Within N12, AgGaTeSe [I212121] is found to have a formation energy of -0.29 eV per atom.

Within WC, tetragonal Sc$_{2}$InAlC [P4/mmm] (remark: doubtful: it includes the strain energy of another functional's geometry) is found to have a formation energy of -0.55 eV per atom.

Within r2SCAN meta-GGA, orthorhombic Cu$_{3}$AsSe$_{4}$ [Pmn2$_{1}$] is found to have a formation energy of -0.19 eV per atom. Experimentally, Cu3AsSe4 (I-42m) has a formation enthalpy of -146.3 kJ/mol (powder, 298 K, EMF).

Within optPBE-vdW, cubic Y$_{3}$Al [Pm$\bar{3}$m] (remark: doubtful: it includes the strain energy of another functional's geometry) is found to have a formation energy of -0.21 eV per atom.

Within PET-OMAD-S (machine-learned potential), orthorhombic HfScGe$_{2}$Sb$_{2}$ [Imma] is found to have a formation energy of -0.58 eV per atom.

orthorhombic MnPt$_{5}$Ni$_{6}$ [Cmmm] was studied in PET-OMat-S (machine-learned potential), where its formation energy equals -0.14 eV per atom.

Within SCAN, tetragonal Ca$_{4}$Ru$_{4}$BC$_{3}$ [I4mm] (remark: doubtful: it includes the strain energy of another functional's geometry) is found to have a formation energy of -0.07 eV per atom.

rhombohedral RhNiCu$_{2}$ [R$\bar{3}$m] was studied in DFT (PBEsol), where its formation energy equals 0.08 eV per atom.